Q: What does DFT (r2SCAN) give for monoclinic Al3PS3 (space group Cm)?
A: The least direct gap in r2SCAN, from whose bands the model starts is 2.27 eV.

Task: estimate the DFT (r2SCAN) result for CuReO3F2 (space group P21/m).
Answer: least direct gap in r2SCAN, from whose bands the model starts 0.55 eV

Q: What does DFT (r2SCAN) give for orthorhombic Cd2S3Zn (space group Cmc21)?
A: The least direct gap in r2SCAN, from whose bands the model starts is 1.89 eV.

Task: estimate the DFT (r2SCAN) result for orthorhombic H4Li3Rh (space group Cmcm).
Answer: least direct gap in r2SCAN, from whose bands the model starts 0.66 eV

As measured, GaP (P63mc) has a band gap of 2.19 eV (nanostructure, film, 10 K, photoluminescence excitation).
Q: What does DFT (r2SCAN) give for wurtzite GaP (space group P63mc)?
A: The least direct gap in r2SCAN, from whose bands the model starts is 1.69 eV.

Q: What does DFT (r2SCAN) give for Sr3Ga2As4 (space group C2/c)?
A: The least direct gap in r2SCAN, from whose bands the model starts is 1.20 eV.

In experiments on ClNZn2 (Pna21), the band gap is 3.21 eV.
Task: estimate the DFT (r2SCAN) result for orthorhombic ClNZn2 (space group Pna21).
Answer: least direct gap in r2SCAN, from whose bands the model starts 2.57 eV

Task: estimate the DFT (r2SCAN) result for KGeH3 (space group R3m).
Answer: least direct gap in r2SCAN, from whose bands the model starts 3.41 eV

Q: What does DFT (r2SCAN) give for rhombohedral BrCdF (space group R-3m)?
A: The least direct gap in r2SCAN, from whose bands the model starts is 3.02 eV.

When Li2S4SnZn (Pc) is measured, the band gap is 2.87 eV (powder, diffuse reflectance).
Q: What does DFT (r2SCAN) give for wurtz-kesterite Li2S4SnZn?
A: The least direct gap in r2SCAN, from whose bands the model starts is 2.75 eV.

Q: What does DFT (r2SCAN) give for rhombohedral BrInSe (space group R3m)?
A: The least direct gap in r2SCAN, from whose bands the model starts is 2.16 eV.

Task: estimate the DFT (r2SCAN) result for hexagonal HgO.
Answer: least direct gap in r2SCAN, from whose bands the model starts 1.73 eV

Task: estimate the DFT (r2SCAN) result for tetragonal BrSbTe2Zn4 (space group I-4).
Answer: least direct gap in r2SCAN, from whose bands the model starts 1.57 eV

Q: What does DFT (r2SCAN) give for orthorhombic Mo2S2Se4W (space group Amm2)?
A: The least direct gap in r2SCAN, from whose bands the model starts is 1.60 eV.

Experiment gives AlSnO(BO3) (Pnma) a band gap of 3.73 eV (powder, UV/Vis diffuse reflectance).
Q: What does DFT (r2SCAN) give for AlSnO(BO3) (space group Pnma)?
A: The least direct gap in r2SCAN, from whose bands the model starts is 2.91 eV.

Q: What does DFT (r2SCAN) give for tetragonal BeCu2S4Sn (space group I-42m)?
A: The least direct gap in r2SCAN, from whose bands the model starts is 0.34 eV.

Q: What does DFT (r2SCAN) give for monoclinic Cu2SSiTe2 (space group Cc)?
A: The least direct gap in r2SCAN, from whose bands the model starts is 0.29 eV.

Q: What does DFT (r2SCAN) give for monoclinic BC5Ca3Y (space group Pm)?
A: The least direct gap in r2SCAN, from whose bands the model starts is 0.92 eV.

Task: estimate the DFT (r2SCAN) result for triclinic BrH4N2Na3 (space group P-1).
Answer: least direct gap in r2SCAN, from whose bands the model starts 2.94 eV

Q: What does DFT (r2SCAN) give for monoclinic Cu2LiNaTe2 (space group P21/m)?
A: The least direct gap in r2SCAN, from whose bands the model starts is 1.36 eV.

Task: estimate the DFT (r2SCAN) result for defect chalcopyrite CdGa2Te4.
Answer: least direct gap in r2SCAN, from whose bands the model starts 1.60 eV

Task: estimate the DFT (r2SCAN) result for cubic CCaLi2 (space group Fm-3m).
Answer: least direct gap in r2SCAN, from whose bands the model starts 0.79 eV

In the lab, Se2W (P63/mmc) shows a smallest direct gap of 1.78 eV (2H, single crystal, 117 K, A exciton series limit, n = 2 to 5, thickness above 200 nm, exciton absorption series).
Q: What does DFT (r2SCAN) give for 2H-Se2W?
A: The least direct gap in r2SCAN, from whose bands the model starts is 1.65 eV.

Q: What does DFT (r2SCAN) give for Ca5P3H (space group P63/mcm)?
A: The least direct gap in r2SCAN, from whose bands the model starts is 1.13 eV.

Task: estimate the DFT (r2SCAN) result for triclinic (C4H5O2N3)(NH3) (space group P1).
Answer: least direct gap in r2SCAN, from whose bands the model starts 2.97 eV

Q: What does DFT (r2SCAN) give for tetragonal Cl2O4Zn5 (space group P-4m2)?
A: The least direct gap in r2SCAN, from whose bands the model starts is 1.70 eV.

As measured, Ag2S4SiZn (Pc) has a band gap of 3.28 eV (monoclinic, direct).
Q: What does DFT (r2SCAN) give for wurtzite-kesterite Ag2S4SiZn?
A: The least direct gap in r2SCAN, from whose bands the model starts is 2.40 eV.

In the lab, ZnSnO3 (R3c) shows a band gap of 3.4 eV.
Q: What does DFT (r2SCAN) give for LiNbO3-type ZnSnO3 (space group R3c)?
A: The least direct gap in r2SCAN, from whose bands the model starts is 2.05 eV.

Q: What does DFT (r2SCAN) give for hexagonal FMgRbS (space group P63mc)?
A: The least direct gap in r2SCAN, from whose bands the model starts is 4.12 eV.

Task: estimate the DFT (r2SCAN) result for wurtzite-derived N3PZn2.
Answer: least direct gap in r2SCAN, from whose bands the model starts 3.85 eV

Q: What does DFT (r2SCAN) give for SrMg5As4 (space group P2/m)?
A: The least direct gap in r2SCAN, from whose bands the model starts is 1.65 eV.

Q: What does DFT (r2SCAN) give for KBa2SbS4 (space group Cm)?
A: The least direct gap in r2SCAN, from whose bands the model starts is 2.00 eV.